DFT results

* PdS6Ta2 (C2/m), 2D form, 2-layer slab: DFT-LDA work function Φ 5.83 eV
* (001) face-centered cubic Pd surface, 5.8 Å thin film: DFT (PBE) work function Φ 4.95 eV; vs expt.: Pd (fcc, Fm-3m): work function 5.12 eV
* (110) BaHfZn2 surface (P4/mmm), 7.5 Å thin film: DFT (PBE) work function Φ 2.81 eV
* VNbCN (P3m1), (11-20) surface, 5.8 Å film: DFT (PBE) work function Φ 3.58 eV
* (100) PdSe2 surface (Pa-3), 9.3 Å thin film: r2SCAN meta-GGA work function Φ 4.97 eV; vs expt.: PdSe2 (puckered pentagonal layered, Pbca): work function 4.88 eV (film, 20 layers, Kelvin probe force microscopy)
* (100) Pt2Mo-type Ni2V surface, 5.0 Å thin film: DFT (PBEsol) work function Φ 4.53 eV
* TiIrSi2 (Pmc21), (010) surface, 13.9 Å film: r2SCAN meta-GGA work function Φ 4.72 eV
* (100) Ge2NiPd surface (Pmn21), 5.3 Å thin film: DFT (PBE) work function Φ 4.35 eV
* (10-10) CoRh surface (P63/mmc), 4.5 Å thin film: DFT (PBEsol) work function Φ 5.14 eV
* (010) HfSi2Ti surface (Pmc21), 5.1 Å thin film: DFT (PBE) work function Φ 3.86 eV
* (110) L10 CuNi surface, 15.7 Å thin film: rev-vdW-DF2 work function Φ 5.16 eV
* (010) NbW surface (Cmmm), 11.4 Å thin film: DFT (PBE) work function Φ 4.57 eV
* (001) Ge2NiRu surface (P21), 14.2 Å thin film: DFT (PBEsol) work function Φ 4.55 eV
* (100) Ge2LaNi2 surface (I4/mmm), 4.2 Å thin film: DFT (PBEsol) work function Φ 3.95 eV
* (100) AsNbSi surface (P4/nmm), 7.0 Å thin film: DFT (PBE) work function Φ 4.44 eV
* (110) Li4N2Sr surface (I41/amd), 6.7 Å thin film: vdW-DF-cx work function Φ 3.15 eV